Young's modulus: theory against experiment

### β-Ga2O3
| source | value | notes |
|---|---|---|
| DFT (PBEsol) | 190.7 GPa | calculated |
| r2SCAN meta-GGA | 208 GPa | calculated |
| vdW-DF2 | 165 GPa | calculated |
| HSEsol | 217 GPa | calculated |
| PBE0 | 209 GPa | calculated |
| lab | 209.3 GPa | single crystal, resonant ultrasound spectroscopy |
| lab | 261 GPa | β, single crystal, thin suspended crystal, nanomechanical resonator |
| lab | 228 GPa | β, 298 K, Voigt average of measured single-crystal stiffnesses |

### ZB InP
| source | value | notes |
|---|---|---|
| HSE06 hybrid DFT | 91.6 GPa | calculated |
| DFT (PBE) | 79.94 GPa | calculated |
| r2SCAN meta-GGA | 88.75 GPa | calculated |
| PBE0 | 92.6 GPa | calculated |
| DFT (PBEsol) | 83.41 GPa | calculated |
| lab | 92 GPa | zincblende, single crystal, 300 K, any direction within (111) plane, derived from measured elastic constants, ultrasound velocity |
| lab | 89 GPa | - |
| lab | 86 GPa | - |
| lab | 95 GPa | polycrystal |

### gamma′-Ni3Al (Pm-3m)
| source | value | notes |
|---|---|---|
| DFT (PBE) | 222.2 GPa | calculated |
| DFT-LDA | 251 GPa | calculated |
| DFT (PBEsol) | 248.8 GPa | calculated |
| r2SCAN meta-GGA | 261 GPa | calculated |
| PBE0 | 234 GPa | calculated |
| lab | 200 GPa | L1_2, 298 K |
| lab | 203.1 GPa | polycrystal, 298 K |
| lab | 201 GPa | γ', polycrystalline average |

### α-quartz SiO2 (P3221)
| source | value | notes |
|---|---|---|
| rigid-ion Morse (force field) | 90.04 GPa | calculated |
| DFT-LDA | 83.64 GPa | calculated |
| r2SCAN meta-GGA | 96 GPa | calculated |
| DFT (PBEsol) | 82.15 GPa | calculated |
| DFT (PBE) | 88 GPa | calculated |
| lab | 76 GPa | quartz, single crystal, whisker, tensile along whisker axis |